{"compound": "InBSb2", "space_group": "P-4m2", "system": "+0.8% uniaxial strain along [001]", "method": "r2SCAN", "volume [Å³ per atom]": 26.0}
{"compound": "B2 NiMn", "space_group": "Pm3̄m", "system": "+1.5% strain applied along the [001] axis", "method": "rMS-RPBEl", "volume [Å³ per atom]": 12.4, "experiment": "unstrained NiMn (Pm-3m): volume 13.23 Å³/atom (diffraction)"}
{"compound": "Sc₃Ti₃Ru₂Al₄", "space_group": "I4/mmm", "method": "rMS-RPBEl", "volume [Å³ per atom]": 17.0}
{"compound": "HfZrO₄", "space_group": "Cmmm", "method": "SCAN+rVV10", "volume [Å³ per atom]": 12.5}
{"compound": "Sc4HfTiIr6", "space_group": "C2/m", "method": "SG4", "volume [Å³ per atom]": 16.1}
{"compound": "Pt₃Mg", "space_group": "Pm3̄m", "method": "HSE06", "volume [Å³ per atom]": 15.0, "experiment": "Pt3Mg (P4/mmm): volume 14.00 Å³/atom (diffraction)"}
{"compound": "Ba2LaAsO6", "space_group": "C2/m", "method": "r2SCAN", "volume [Å³ per atom]": 14.9}
{"compound": "PdAg", "space_group": "Fddd", "method": "optB86b-vdW", "volume [Å³ per atom]": 15.9}
{"compound": "HfPdZn₂", "space_group": "F4̄3m", "method": "HSE12", "volume [Å³ per atom]": 16.0}
{"compound": "MgInGa₄O₈", "space_group": "F4̄3m", "method": "MACE-MPA-0 (machine-learned potential)", "volume [Å³ per atom]": 11.5}
{"compound": "MgCd5S4Se2", "space_group": "Cm", "method": "r2SCAN", "volume [Å³ per atom]": 26.1}
{"compound": "Th2NAsO", "space_group": "P3m1", "system": "+0.5% biaxial strain in the (0001) plane", "method": "r2SCAN", "volume [Å³ per atom]": 20.1}
{"compound": "MgLu3N", "space_group": "Pm-3m", "method": "r2SCAN", "volume [Å³ per atom]": 21.1}
{"compound": "SrAg₂Al₃", "space_group": "P6/mmm", "method": "LAK", "volume [Å³ per atom]": 20.9}
{"compound": "ScInN₂", "space_group": "Pmmn", "system": "-3% strain applied along the [001] axis", "method": "r2SCAN", "volume [Å³ per atom]": 11.9}
{"compound": "cubic ZrO2", "space_group": "Fm-3m", "method": "WC", "volume [Å³ per atom]": 10.8, "experiment": "volume 10.99 Å³/atom (diffraction)"}